How well do first-principles methods describe DyH2 (Fm-3m)?

Lattice constant a
- expt.: 5.2 Å (fluorite, 298 K)
- calculated, DFT-PBEsol: 5.197 Å

Density
- expt.: 7.76 g/cm³ (fluorite)
- calculated, DFT-PBEsol: 7.786 g/cm³
- calculated, DFT-r2SCAN: 7.86 g/cm³
- calculated, DFT-PBE: 7.76 g/cm³

Volume
- expt.: 11.72 Å³/atom (diffraction)
- calculated, DFT-PBEsol: 11.7 Å³/atom
- calculated, SevenNet-l3i5 (machine-learned potential): 11.71 Å³/atom
- calculated, DFT-PBE: 11.73 Å³/atom
- calculated, DFT-r2SCAN: 11.59 Å³/atom
- calculated, TM: 12.09 Å³/atom